r²SCAN predicts that Ag3 Ge1 La3 Si2 [#174] ((0001)-plane biaxial strain: +1%) has a volume of 23.4 Å³/atom. PBE gives Ir2 N1 [#194] a density of 18.28 g/cm³, a mean distance to the nearest neighbour of 2.173 Å, a lattice constant a of 2.839 Å, a lattice constant c of 10.37 Å and a mean distance from the Ir site to its 3 nearest neighbours of 2.173 Å. PBE+U gives O9 Ru1 V3 [#15] a volume of 16.3 Å³/atom. PBEsol gives Co2 Fe5 Mn1 Ni1 Pt1 [#6] a calculated band gap of 0.00 eV. PET-OMAD-S (machine-learned potential) gives VWN2 [Imm2] (+2% biaxial strain in the (010) plane) an energy relative to the unstrained cell of 14.31 meV/atom and a mean in-plane stress, positive in tension of 11.97 GPa. LDA gives Mg1 Se2 Sn1 [#129] (remark: doubtful: the gap is so narrow that the bands may be inverted) a mean electron effective mass of 0.37 m_e. PET-OMAD-S (machine-learned potential) gives Ge1 Si1 Sn1 [#44] ([100] axis strained uniaxially by +3%) a volume of 25.6 Å³/atom. r²SCAN+D3(BJ) predicts that zinc-blende GaP [F-43m] has a calculated smallest direct gap of 2.454 eV. When it is measured, the smallest direct gap is 2.77 eV (298 K, spectroscopic ellipsometry). HSE06 gives H3 Mn1 Na1 [#221] (+1.5% (111) biaxial strain, out-of-plane dimension fixed) (remark: not the ground state) a largest spin moment on one atom of 4.218 μB. PET-MAD-S 1.6 (machine-learned potential) predicts that AuSbTe2 [R3m] (-1.5% biaxial strain in the (0001) plane) has a volume of 27.2 Å³/atom. PBEsol predicts that Cu1 Ga2 Ge1 N4 [#187] has a volume of 10.9 Å³/atom. r²SCAN gives Hf2ZrSiO8 [I-4m2] (-1.5% biaxial strain in the (001) plane) a mean electron effective mass of 0.60 m_e. PET-OMat-S (machine-learned potential) gives lanthanum tristannide [#221] (fixed LaPb3 cell) a shear modulus (Hill average) of 20.10 GPa, a Young's modulus (Hill average) of 50.65 GPa, an elastic constant C11 of 60.09 GPa, an elastic constant C12 of 22.67 GPa, an elastic constant C44 of 21.09 GPa and a Poisson's ratio (Hill average) of 0.260. In experiments on unstrained LaSn3 (Pm-3m), the Young's modulus is 64 GPa (nanoindentation), the C11 is 70.5 GPa (295 K, inelastic neutron scattering), the C12 is 42 GPa (295 K, inelastic neutron scattering) and the C44 is 33.5 GPa (295 K, inelastic neutron scattering). MS2 predicts that C2 Nb1 Si1 [#156] has a density of states within about 0.4 eV of the Fermi level of 0.231 states/eV per atom. GFN1-xTB (tight binding) predicts that Al1 Ga1 P2 [#160] (at p = 3 GPa) has a volume of 21.0 Å³/atom. r²SCAN predicts that zirconium sulfocarbide MAX phase ((11-20)-plane biaxial strain: +1.2%) has a volume of 15.8 Å³/atom. As measured, unstrained Zr2CS (P63/mmc) has a volume of 15.12 Å³/atom (diffraction). HSE06@PBE gives Mg1 O6 Sn2 Zn1 [#146] a calculated smallest direct gap of 3.880 eV. PBEsol predicts that rhombohedral bismuth iron oxide has a hole mass (harmonic mean over directions) of 3.083 m_e and a largest spin moment on one atom of 3.610 μB. When BiFeO3 (R3c) is measured, the ordered moment is 3.9 μB (for Fe, give or take 0.2, including the spin that spreads onto neighbouring oxygen, at 5 K, by inelastic neutron scattering, on a single crystal). PBE gives As1 In5 P4 [#44] a formation energy of -0.23 eV/atom. MACE-MPA-0 (machine-learned potential) predicts that Ba1 O6 Sr1 Ti1 Zr1 [#216] (remark: without LO-TO splitting) has a highest zone-center phonon frequency of 773 cm-1. revPBE gives Cd4 Hg1 Te5 [#160] ((0001)-plane biaxial strain: +0.8%) a volume of 38.6 Å³/atom. MACE-MPA-0 (machine-learned potential) gives C2 Hf5 N4 Ti1 [#164] a bulk modulus of 267 GPa. optB88-vdW gives Al4 N3 P1 [#215] a bulk modulus of 152 GPa. PET-OMAD-S+D3(BJ) (machine-learned potential) gives CuAu-ordered Ga2SbAs [P-4m2] (remark: without LO-TO splitting) a highest zone-center phonon frequency of 249 cm-1.